Simulation summary

* F [Cmce], at 3 GPa: rVV10 (remark: without LO-TO splitting) highest-frequency Γ mode without LO–TO splitting 858 1/cm
* VWS3Se [P3m1, trigonal], under biaxial strain of +1% in the (0001) plane: DFT (LDA) computed band gap 0.00 eV
* AlLa3Y2 [P4/mmm], on the lattice of MgLa3Y2: vdW-DF-cx computed band gap 0.00 eV
* BaCaLaNbO6 [Cm]: DFT (r2SCAN) highest Γ-point phonon frequency of the simulation cell 752.7 1/cm
* NbC [P-62m, hexagonal]: DFT (r2SCAN) lattice parameter a 5.310 Å, c-axis length 3.001 Å, density ρ 7.133 g cm⁻³, mean nearest-neighbour (NN) spacing 2.164 Å, average distance between Nb and its 3 nearest neighbours 2.184 Å; vs experimental value: NbC (cubic, Fm-3m): density = 7.82 g/cm³ (theoretical (fully dense))
* BeCa3N2O [P4/mmm, tetragonal]: PET-OMAD-S (machine-learned potential) average volume per atom 14.0 Å^3/atom
* MgCaTe2 [Cmcm, orthorhombic]: hybrid DFT (HSE06) computed band gap 2.42 eV
* CuAg [P4/mmm, tetragonal]: N12 elastic Debye temperature θD 268.1 K
* BiAgRb2Cl6 [Fm-3m, cubic]: DFT (r2SCAN) density ρ 3.765 g cm⁻³, mean nearest-neighbour (NN) spacing 2.897 Å, lattice parameter a 10.73 Å, mean bond length between the Rb site and its 12 nearest neighbours 3.794 Å
* AgCoSc2 [P4/mmm, tetragonal]: DFT (PBEsol) average volume per atom 17.0 Å^3/atom
* Pb4Sr2Te5S [C2/m, monoclinic]: DFT (LDA) me* 0.17 m_e
* RuYRbH6 [F-43m, cubic]: RPA@r2SCAN formation enthalpy -0.32 eV/atom
* CsBrCl2 [R-3m]: WC hole effective mass (harmonic mean over directions) 2.022 m_e
* Al2CdZnCl8 [P1, triclinic]: HSE06+D3(BJ) bulk modulus 10 GPa
* SrAuIn2Ge [I4mm], +1% uniaxial strain along [110], other dimensions held: HSE03 computed band gap 0.00 eV
* AlGa2InAs4 [Amm2, orthorhombic]: DFT (PBEsol) highest Γ-point phonon frequency of the simulation cell 348.4 1/cm, energy of mixing ΔE_mix (reference states: In3AlAs4 and Ga3AlAs4, both in space group Amm2) 14.99 meV atom⁻¹
* InYSe2 [R-3m, rhombohedral]: SevenNet-l3i5 (machine-learned potential) bulk modulus 29 GPa
* WO3 [P-421m, tetragonal]: DFT (PBEsol) average volume per atom 13.9 Å^3/atom; vs experimental value: WO3 (P21/c): volume = 13.24 Å³/atom (diffraction)
* Ti4MoWAl6 [C2/m], +1.6% uniaxial strain along [010]: DFT (PBEsol) DOS near EF (about ±0.4 eV) 0.596 states/eV per atom, strain energy Es 1.713 meV atom⁻¹, longitudinal stress in uniaxial tension (+) or compression (−) 2.606 GPa
* epsilon-Fe2N-type V2C: SOGGA11 bulk modulus 220 GPa
* SnAl2ZnN4 [I-4, tetragonal]: DFT (PBEsol) lowest zone-center optical phonon frequency (negative if imaginary) 166.9 1/cm, lattice thermal conductivity (κxx + κyy + κzz)/3 at 300 K 50.06 W/(m K), κL (⊥ c, 300 K) 49.99 W/(m K), Tr(κL)/3 at 300 K with zero isotopic mass variance 53.92 W/(m K)
* CoRuTa [P63/mmc, hexagonal], uniaxial strain ε = +1.5% along [0001]: MACE-MPA-0 (machine-learned potential) average volume per atom 14.2 Å^3/atom
* Hf3STe5 [R3, rhombohedral]: DFT (LDA) computed band gap 0.00 eV
* Al4GaInP2Sb4 [Cm, monoclinic]: hybrid DFT (HSE06) formation enthalpy -0.35 eV/atom